Calculated properties

[r2SCAN meta-GGA] La2ZnSi (P4/mmm): volume = 26 A^3/atom
[r²SCAN+SOC] cubic Ti₃Te (Pm3̄n, no. 223), -1% uniaxial strain along [001]: volume = 17 A^3/atom
[HSE06 hybrid DFT] RuAgF6 (R-3), -2.4% uniaxial strain along [0001]: volume = 17 A^3/atom
[HSE06 hybrid DFT] monoclinic Mg₂HfZrN₄ (P2/m, no. 10), +2% biaxial strain in the (001) plane: volume = 12 A^3/atom
[DFT (PBEsol)] chalcopyrite copper gallium sulfide, -1% uniaxial strain along [110]: volume = 19 A^3/atom [experiment: unstrained CuGaS2 (I-42d): volume = 18.75 Å³/atom (diffraction)]
[r2SCAN meta-GGA] monoclinic Cu₄Ag₂PdIn₃Sn₂ (Pm, no. 6): volume = 19 A^3/atom
[r2SCAN meta-GGA] orthorhombic Ba₂Lu₂O₅ (Ima2, no. 46), -0.75% biaxial strain in the (100) plane: volume = 18 A^3/atom
[HSE06+D3(BJ)] NSe2 (Im-3): volume = 22 A^3/atom
[r2SCAN meta-GGA] rhombohedral Zr₂IrCo (R3̄m, no. 166): volume = 17 A^3/atom
[GFN1-xTB (tight binding)] Al6NP4As (P3m1), at 8 GPa: volume = 18 A^3/atom
[SevenNet-0 (machine-learned potential)] rutile-type zinc fluoride: volume = 12 A^3/atom [experiment: volume = 11.55 Å³/atom (diffraction)]
[r2SCAN meta-GGA] tetragonal MgRh₄Al₃ (I4/mmm, no. 139): volume = 13 A^3/atom
[AM05] tetragonal Fe₅IrSi₂ (P4̄m2, no. 115): volume = 11 A^3/atom
[CHGNet 0.3.0 (machine-learned potential)] orthorhombic Cd₃HgS₄ (Amm2, no. 38): volume = 26 A^3/atom
[DFT (PBEsol)] tetragonal Ti₂Co₄GaAl (I4̄m2, no. 119): volume = 12 A^3/atom
[SevenNet-l3i5 (machine-learned potential)] SmSF (P4/nmm): volume = 18 A^3/atom [experiment: volume = 17.29 Å³/atom (diffraction)]
[MACE-MPA-0 (machine-learned potential)] trigonal In₅GaAs₃Sb₃ (P3m1, no. 156): volume = 32 A^3/atom
[r²SCAN+SOC] trigonal Cu₂TiN₂ (P3̄m1, no. 164): volume = 10 A^3/atom
[r2SCAN meta-GGA] monoclinic CaCoF₅ (C2/m, no. 12), -3% biaxial strain in the (001) plane: volume = 14 A^3/atom
[EAM (force field)] Mo2WPt6Cu3 (Cmmm), -1% biaxial strain in the (001) plane: volume = 14 A^3/atom
[PET-MAD-S 1.6+D3(BJ) (machine-learned potential)] tetragonal Ba₂Sr₂Se₃Te (I4/mmm, no. 139), at 2 GPa: volume = 33 A^3/atom
[r2SCAN meta-GGA] BaTi2O5 (Pnma), +0.8% uniaxial strain along [010]: volume = 14 A^3/atom [experiment: unstrained BaTi2O5 (C2): volume = 12.70 Å³/atom (293 K, diffraction)]
[HSE06 hybrid DFT] trigonal Pt₄Cu₅Al₃ (P3m1, no. 156): volume = 14 A^3/atom
[DFT (PBEsol)] trigonal YTaN₂ (P3m1, no. 156), P3m1 order with 12% unlike pairs: volume = 12 A^3/atom
[rev-vdW-DF2] hexagonal WTe₂ (tungsten ditelluride) (P6̄m2, no. 187), -1% biaxial strain in the (0001) plane: volume = 26 A^3/atom
[HSE06 hybrid DFT] cubic Cr₂Ir (Fd3̄m, no. 227), -0.5% biaxial strain in the (001) plane: volume = 12 A^3/atom
[HSE06 hybrid DFT] monoclinic FeIrZn₄ (C2/m, no. 12): volume = 14 A^3/atom
[rev-vdW-DF2] monoclinic Bi₂TeSe₂ (C2/m, no. 12): volume = 31 A^3/atom [experiment: Bi2TeSe2 (R-3m): volume = 29.43 Å³/atom (diffraction)]
[DFT (PBEsol)] tetragonal Cu₄O₃ (I4₁/amd, no. 141) (remark: doubtful): volume = 12 A^3/atom [experiment: volume = 12.09 Å³/atom (diffraction)]
[DFT (PBEsol)] tetragonal V₈Au (I4/mmm, no. 139), +2% uniaxial strain along [001]: volume = 13 A^3/atom
[PET-MAD-S 1.6 (machine-learned potential)] trigonal FrKNaP (P3̄m1, no. 164): volume = 41 A^3/atom
[PET-OMat-S (machine-learned potential)] Fe3Ir4Si (I4/mmm) (remark: not the ground state): volume = 13 A^3/atom